Simulation summary

Compound & Symmetry & System & experiment & Functional & Remark & Result \\
\hline
Ga2O3 & R3m & - & Ga2O3 (monoclinic, C2/m): band gap 4.9 eV & AM05 & - & computed band gap 2.02 eV \\
rhombohedral Cd2HfSnO6 & R3 & (0001)-plane biaxial strain: -3% & - & DFT-r2SCAN & without LO-TO splitting & top zone-centre optical mode 780 cm⁻¹ \\
tetragonal CaCuSi3 & I4mm & in the CaPtSi3 lattice & - & optB86b-vdW & - & computed band gap 0.00 eV \\
monoclinic K2SbBr5 & C2 & - & - & rMS-RPBEl & - & electron band mass 0.81 m_e \\
tetragonal NbZr2Zn3 & P4/mmm & - & - & DFT-r2SCAN & - & V/N 17.5 Å³ per atom \\
orthorhombic Al4PAs2Sb & Pmm2 & - & - & GFN1-xTB (tight binding) & - & lowest zone-centre optic mode frequency (negative when imaginary) -30.05 cm⁻¹ \\
monoclinic Zn4Se3Te & Cm & - & - & DFT-r2SCAN & - & formation energy from the elements -0.75 eV/atom \\
chalcopyrite silver selenogallate & I-42d & - & volume 24.26 Å³/atom (diffraction) & WC & - & V/N 24.5 Å³ per atom \\